Calculated properties

Compound; Symmetry; Case; Functional; Atomic volume [Å3/atom]; expt.
Na3Ba3AsSb2; P-62m; -; r²SCAN; 34; -
Hf3Ta5V4; I4mm; -; PBEsol; 17; -
SnPb2S2I2; C2/m; -; r²SCAN+SOC; 35; -
Y3Ru2Au; P4/mmm; uniaxial strain ε = -1.5% along [100]; PET-OMAD-S (machine-learned potential); 20; -
Ga3InN3As; P3m1; -; r²SCAN+SOC; 15; -
AsF3; Ama2; -; rVV10; 16; -
Mg3Pt2PdGa3; P-62m; -; AM05; 17; -
BaSrPt2Ge6; Amm2; -; PBEsol; 21; -
AlP; P42/mnm; -; PBEsol+D3(BJ); 21; -
Mg2Si; Fm-3m; uniaxial strain ε = +2.4% along [001]; WC; 21; unstrained Mg2Si (Fm-3m): volume 21.22 Å³/atom (diffraction)
GeSiO4; Cmmm; +1.6% (010) biaxial strain; rigid-ion Morse (force field); 9; -
SnHgSe2; P63mc; -; rev-vdW-DF2; 32; -
NaAgTiF6; P312; -; r²SCAN; 15; -
Sn2SeTe; R-3m; -; HSEsol; 29; -
AgBiW2O8; I-4; -; MACE-MPA-0 (machine-learned potential); 14; -
NiPdGaAl; F-43m; -; PBEsol; 13; -
SrCaAu2Zn; Imm2; -; HSE06; 25; -
CaWS4; I41/a; -; vdW-DF2; 26; -
Ir2AgAuSn8; I4/mmm; -; r²SCAN-L; 24; -
Na2Li4AcScP4; C2/m; -; PBEsol; 18; -
Zn3Cu; P63/mmc; -; HSEsol+SOC; 13; -
MoIr3Al2; P4/mmm; -; r²SCAN; 14; -
TaCoIr2; I-4m2; -; HSE12s; 14; -
RbTlSe; R3m; -; HSE06; 39; -
MgHfP2; R-3m; -; PBEsol; 18; -
Ti5Te; Cmmm; at 4 GPa; SG4; 17; -
paramontroseite VO2; -; +2.4% (010) biaxial strain; SevenNet-0 (machine-learned potential); 12; unstrained VO2 (Pnma): volume 11.21 Å³/atom (diffraction)
spinel Hf3N4; -; -; r²SCAN+D3(BJ); 13; Hf3N4 (I-43d): volume 10.75 Å³/atom (diffraction)
TaNiSi; F-43m; +2% (001) biaxial strain; HISS; 15; -
RbNaMg2Sb2; P4mm; -; TPSS; 33; -
Be2ZnCdTe4; Pm; -; MACE-MPA-0 (machine-learned potential); 28; -
Hg4BiSb7; P3m1; -; PBEsol; 28; -